{"compound": "1T-PdTe₂", "system": "at p = 1 GPa", "measured": "PdTe2 (P-3m1) at ambient pressure: volume = 23.90 Å³/atom (113 K, diffraction)", "method": "DFT (PBEsol)", "volume [Å³ per atom]": 24}